Calculated properties

At the DFT-r2SCAN level, TaNb2 (space group Fd-3m) (remark: without LO-TO splitting) shows an ω_max(Γ) of 352 1/cm.
According to DFT-r2SCAN, Y2ScInN4 (space group P4mm) has a unit-cell parameter a of 3.379 Å, a lattice constant c of 9.437 Å, a mass density of 6.068 g/cm³ and an average nearest-neighbor distance ⟨dNN⟩ of 2.287 Å.
According to DFT (LDA), L12 Ag3In (pressurized to 7.5 GPa) has a V/N of 16.2 Å^3/atom. Measurements on Ag3In (Pm-3m) at ambient pressure find a volume of 17.79 Å³/atom (diffraction).
According to DFT (LDA), GeC (space group R-3m) has an average electron effective mass of 0.31 m0.